{"formula": "WBO3", "sg": "C2/c, No. 15", "xc": "Boltzmann equation in r²SCAN+U", "κC/(κP + κC) at T = 300 K (r2SCAN+U phonon BTE) [%]": 1.00, "mean phonon Γ/ω at 300 K (r2SCAN+U BTE) [%]": 0.60}
{"formula": "MgSe2", "sg": "Pnnm, No. 58", "case": "temperature: 300", "xc": "HSE", "HSE06 BTE lattice thermal conductivity κL in the best-conducting direction at 300 K [W/(m·K)]": 8.36, "isotropic average of κl at 300 K in the absence of isotopic disorder (HSE06 Boltzmann transport calculation) [W/(m·K)]": 7.10, "Γ_4ph/Γ_total of heat-carrying modes (300 K, BTE, HSE06) [%]": 10.8, "mean free path above which phonons carry half of the heat at 300 K (Boltzmann transport, HSE06) [nm]": 27.7, "κL along a at 300 K (HSE06, BTE) [W/(m·K)]": 6.48, "b-axis lattice thermal conductivity at 300 K (HSE06, phonon BTE) [W/(m·K)]": 5.50}
{"formula": "Pd3SnO8", "sg": "Pm", "xc": "r²SCAN", "E_f [eV per atom]": -0.79}
{"formula": "MoSi2 (moly disilicide)", "sg": "P6222, No. 180", "case": "temperature: 1600", "xc": "PET-MAD, by classical dynamics", "average linear CTE (300–1600 K, MD with a universal MLIP) [ppm/°C]": 10.2}
{"formula": "Bi2AlRh3", "sg": "P-62m, No. 189", "case": "spin-orbit: if heavy", "xc": "the bands' velocities (r²SCAN, with PBEsol's spin-orbit correction)", "bare plasma frequency from the r2SCAN functional, after any correction for spin-orbit effects [eV]": 4.64}
{"formula": "GaAuMg", "sg": "P-62m, No. 189", "xc": "r²SCAN+rVV10", "maximum directional plasma frequency ωp,max [eV]": 6.45, "plasma frequency spread Δωp (max − min) [eV]": 0.83}
{"formula": "MgZn2O3", "sg": "R3m", "case": "temperature: 300", "xc": "Boltzmann equation in r²SCAN", "mean κ_lat at T = 300 K obtained by solving the phonon Boltzmann equation with r2SCAN force constants [W/(m·K)]": 33.36, "r2SCAN phonon thermal conductivity κph in the direction of poorest heat conduction at 300 K [W/(m·K)]": 24.1, "anisotropy factor κ_lat(max)/κ_lat(min) at T = 300 K from the BTE with the r2SCAN meta-GGA": 1.58, "⟨Γ/ω⟩ (phonon BTE, r2SCAN, 300 K) [%]": 0.85, "r2SCAN BTE coherent share of κ_lat at 300 K [%]": 0.52}
{"formula": "AgLaCaSe3", "sg": "Pnma, No. 62", "xc": "r²SCAN", "net magnetization [μB per atom]": 0.00}
{"formula": "Zn2LaSi2", "sg": "I4/mmm, No. 139", "xc": "r²SCAN", "E_f [eV per atom]": -0.47}
{"formula": "InTi2C", "sg": "R-3m, No. 166", "case": "spin-orbit: if heavy", "xc": "r²SCAN", "phonon-limited resistivity along the most conductive direction at 300 K [uOhm cm]": 10.52, "maximum-to-minimum directional resistivity ratio": 3.73, "phonon contribution to the resistivity at 77 K from Ziman's formula with the r2SCAN functional and any spin-orbit coupling (SOC) correction [uOhm cm]": 1.27, "temperature coefficient of the phonon-limited resistivity at 300 K (r2SCAN, with any spin-orbit correction) [% per K]": 0.429, "electron transport relaxation time τtr at 300 K (Drude model, r2SCAN, incl. any SOC correction) [fs]": 25.9, "bare plasma frequency from the r2SCAN functional, after any correction for spin-orbit effects [eV]": 3.68}
{"formula": "Sn5P12S5", "sg": "P21, No. 4", "xc": "HSE", "calculated band gap [eV]": 0.83}
{"formula": "BiSb (bismuth antimonide)", "sg": "P4/mmm, No. 123", "xc": "r²SCAN+rVV10", "calculated band gap [eV]": 0.00}
{"formula": "Al2GaF7", "sg": "Pmc21, No. 26", "xc": "r²SCAN", "ρ [g/cc]": 3.49, "energy relative to the most stable decomposition products [meV per atom]": 33, "cohesive energy (E_coh) [eV per atom]": 5.05}
{"formula": "ScNbB4", "sg": "Immm", "xc": "r²SCAN", "phonon-limited resistivity at 300 K along the most conductive direction (r2SCAN) [uOhm cm]": 7.61, "r2SCAN electrical resistivity anisotropy ratio (max/min)": 1.10, "r2SCAN electron-phonon resistivity at 77 K in the Ziman approximation [uOhm cm]": 0.41, "r2SCAN phonon-limited TCR at 300 K [% per K]": 0.511, "electron transport lifetime τtr at 300 K (Drude model, r2SCAN) [fs]": 34.1, "intraband plasma energy at the r2SCAN level [eV]": 4.24}
{"formula": "Ru3HfScDy", "sg": "P4mm, No. 99", "xc": "r²SCAN", "r2SCAN resistivity of a square wire of width 8 nm at 300 K [uOhm cm]": 13.0}
{"formula": "tetragonal chalcocite (dicopper sulfide)", "case": "element: Cu", "xc": "the filling of voids (r²SCAN)", "moles of Cu atoms taken up per mole of host formula units": 1}
{"formula": "SnBiTe3", "sg": "R-3, No. 148", "xc": "r²SCAN+rVV10", "ρ [g/cc]": 6.60, "energy relative to the most stable decomposition products [meV per atom]": 41, "cohesive energy (E_coh) [eV per atom]": 2.92}
{"formula": "InMg2B2", "sg": "P63/mmc, No. 194", "xc": "r²SCAN", "rigidity modulus [GPa]": 49, "elastic modulus (E) [GPa]": 123}
{"formula": "AgNa2Sb", "sg": "Cmcm, No. 63", "xc": "r²SCAN+rVV10", "cell volume per atom [Å³/atom]": 25.7, "lab value": "volume 26.50 Å³/atom (diffraction)"}
{"formula": "Sc6NiN4", "sg": "I4/mmm, No. 139", "xc": "r²SCAN", "cell volume per atom [Å³/atom]": 13.2}
{"formula": "1T-silicon ditelluride", "xc": "the bands' velocities (r²SCAN, with PBEsol's spin-orbit correction)", "bare plasma frequency from the r2SCAN functional, after any correction for spin-orbit effects [eV]": 3.14}
{"formula": "GdMnCu4", "sg": "F-43m", "xc": "r²SCAN", "ρ [g/cc]": 8.60, "energy relative to the most stable decomposition products [meV per atom]": 38, "cohesive energy (E_coh) [eV per atom]": 3.93, "electronic density of states at the Fermi level N(EF) [per eV per atom]": 0.63}
{"formula": "delta′-Ti2N", "sg": "I41/amd", "xc": "r²SCAN with the coupling to phonons", "Sommerfeld constant from r2SCAN with any spin-orbit coupling correction included [mJ/(mol K²)]": 3.90}
{"formula": "Ga2Be2O5", "sg": "Ima2, No. 46", "case": "(2 1 1) face", "xc": "GGA-PBEsol", "surface energy γ [J m-2]": 1.04}